crystal  symmetry  case  experiment  method  remark  result
Pb2CoTeO6  R-3  ε_[0001] = +3.6%, uniaxial  -  HSE06  -  mean strain normal to the load axis -1.082 %
SrHOBr  C2/m  -  -  r²SCAN  -  ΔEf -2.26 eV per atom
Ba2CuO2F  R-3m  -  -  SevenNet-0 (machine-learned potential)  -  bulk modulus K 45 GPa
Y2ScInN4  Cmmm  -  -  r²SCAN  -  atomic volume 13.5 Å3/atom
ordered SnSe0.5Te0.5  -  atomically thin sheet, in the Ge2SeTe lattice  -  PBEsol  -  mean nearest-neighbour distance 2.821 Å; thickness d from the bottommost to the topmost atom 3.171 Å; average distance from the Sn site to its first coordination shell 2.867 Å
silane  I-43m  (111) plane strained biaxially by -2.4%  -  HSE06+BSE  -  electron–hole binding energy of the lowest direct excitonic state 1.843 eV; optical gap (lowest bright exciton) 6.391 eV; refractive index n at 589 nm with electron-hole interaction 1.746
Mg2Mn2S3Se  C2/m  -  -  PBEsol  -  cell parameter a 6.338 Å; unit-cell parameter b 3.661 Å; cell parameter along the c axis 12.17 Å; mass density 3.985 g/cm^3; mean nearest-neighbour distance 2.557 Å; β angle of the conventional unit cell 100.0 degrees
SrHOCl  P63mc  -  -  HSE06+BSE  -  electron–hole binding energy of the lowest direct excitonic state 0.816 eV; optical gap (lowest bright exciton) 5.740 eV; refractive index n at 589 nm with electron-hole interaction 1.768
Sc4MnPd2Zn  R-3m  -  -  PBEsol  without LO-TO splitting  highest Γ-point phonon frequency 255 cm^-1
titanium  Cccm  -  -  r2SCAN+SOC  -  density of states within about 0.2 eV of the Fermi energy 1.942 states/eV per atom
α-NbPt3  -  -  -  PBEsol  -  density of states within about 0.2 eV of the Fermi energy 0.602 states/eV per atom
SrAu3  R-3m  -  -  HSE06  -  ΔEf -0.50 eV per atom
ordered Ta1.5Nb0.5O5  Cm  -  -  vdW-DF-cx  doubtful  reciprocal of the direction-averaged inverse hole effective mass 2.125 m_0
NaAuSe  Cmcm  -  -  r²SCAN  -  atomic volume 25.1 Å3/atom
C2F6Hg2O6Se2  P-1  pressurized to 1.5 GPa  -  rVV10  -  theoretical band gap 2.46 eV
CsLuCdS3  Cmcm  -  -  SCAN  -  reciprocal of the direction-averaged inverse hole effective mass 0.737 m_0
CIN  P4/nmm  -  -  HSE06+D3  -  theoretical band gap 5.60 eV
BaCa2GaO4F  I4/mcm  -  -  SevenNet-0 (machine-learned potential)  -  ΔEf -2.83 eV per atom
RuPtAgAl  F-43m  -  -  r2SCAN+SOC  -  net magnetization 0.26 μB/atom
Pt4In3Tl  Fmmm  -  -  PET-OMAD-S (machine-learned potential)  doubtful: it relaxed to a cell whose proportions differ from the given one's by over 8%  atomic volume 17.8 Å3/atom
Mn3Co4Al  Cmmm  +0.75% biaxial strain in the (001) plane  -  MACE-MPA-0 (machine-learned potential)  -  strain energy 1.114 meV/atom; mean in-plane stress (negative in compression) 2.025 GPa
Y4CSeS  Imma  -  -  PBEsol  -  cell parameter a 7.562 Å; unit-cell parameter b 10.91 Å; cell parameter along the c axis 7.827 Å; mass density 4.924 g/cm^3; mean nearest-neighbour distance 2.559 Å
Co2Cu7Sn3  Imm2  -  -  r²SCAN  -  density of states within about 0.4 eV of the Fermi energy 0.477 states/eV per atom; spin polarisation near the Fermi level -38.65 %; largest local magnetic moment (spin contribution) 1.269 μB
Co3In2B2  Cmmm  -  -  HISS  -  net magnetization 0.63 μB/atom
zirconium germanate  C2/m  -  -  SCAN  -  average electron effective mass 0.57 m_0
GeCu2O4  C2/c  (110) plane strained biaxially by -0.5%  unstrained GeCu2O4 (I41/amd): ordered moment = 0.89 μB (for Cu, 2 K, neutron powder diffraction)  PBEsol  doubtful: it relaxed to a cell whose proportions differ from the given one's by over 8%  largest local magnetic moment (spin contribution) 0.550 μB; strain energy 0.366 meV/atom; mean in-plane stress (negative in compression) -0.744 GPa
alpha-tantalum hemicarbide  -  (10-10) plane strained biaxially by -1.5%  unstrained Ta2C (P-3m1): density = 15 g/cm³; unstrained Ta2C (anti-CdI2 type, P-3m1): a = 3.104, c = 4.939 Å (neutron powder diffraction)  r²SCAN  -  cell parameter along the c axis 4.871 Å; mass density 15.24 g/cm^3; mean nearest-neighbour distance 2.173 Å; min. C–1NN distance 2.173 Å; maximum first-shell bond length around carbon 2.197 Å; strain component in the direction normal to (10-10) 1.067 %
TiRh7  Fm-3m  (110) plane strained biaxially by +1%  -  HSE06  -  atomic volume 13.8 Å3/atom
Ti3ZrBi2P2  P3m1  -  -  r²SCAN  -  bulk modulus K 111 GPa
Pb2HgS2I2  C2/m  -  -  LDA  -  lowest ω_opt(Γ) (< 0 if imaginary) 25.50 cm^-1
Zr3S5Se  P3m1  -  -  r2SCAN+D3(BJ)  -  mass density 4.127 g/cm^3; mean nearest-neighbour distance 2.595 Å; cell parameter a 3.582 Å; cell parameter along the c axis 18.58 Å; average of the 6 shortest interatomic distances from the Zr site 2.603 Å
FePd2  Pnma  -  -  PBEsol  -  atomic volume 13.8 Å3/atom